Computed values

orthorhombic Ge₂Pb₂SSeTe₂ in Pmm2, no. 25
functional: GGA-PBE
D_calc: 6.575 g/cm³
⟨d_NN⟩: 2.845 Å
a: 4.215 Å
lattice parameter b: 6.159 Å
lattice constant c: 9.008 Å
average distance from Pb to its 6 nearest neighbors: 3.098 Å

(10-11)-oriented mitrofanovite Pt₃Te₄ surface, 6.9 Å film
functional: GGA-PBEsol
computed band-gap energy: 0.00 eV
expt.: bulk Pt3Te4 (trigonal layered mitrofanovite, R-3m): band gap 0 eV (metallic, no gap)

tetragonal CsORb in I-4m2, no. 119, neutral rubidium monovacancy, under -0.5% of biaxial strain in the (001) plane, 24-atom cell
functional: GGA-PBEsol
computed widest DOS gap near the Fermi level E_F: 1.641 eV
computed ε(lowest unoccupied) − ε(highest occupied): 0.000 eV

(001)-oriented orthorhombic Cs₃F₂H surface in Immm, no. 71, 12.8 Å film
functional: GGA-PBEsol
electron affinity: 0.65 eV

(110)-oriented tetragonal InN₂Sc surface in P4/mmm, no. 123, 6.9 Å film
functional: GGA-PBE
surface energy per unit area: 0.89 J/m^2

CuIrAl in Pmmm, Ni substituting for Cu, 1 in 8
functional: SevenNet-l3i5 (machine-learned potential)
ΔE_sub: 0.25 eV

Hg4ZnSe5 in R3m, (11-20) surface, 4.4 Å film
functional: GGA-PBE
IP: 5.49 eV

Au, (311) film, about 9 Å thick, with Ag for the outermost Au
functional: GGA-PBEsol
⟨d_NN⟩: 2.804 Å
out-of-plane distance between the outermost atoms: 7.114 Å
nearest-neighbour separation between a substitutional atom and the host film: 2.789 Å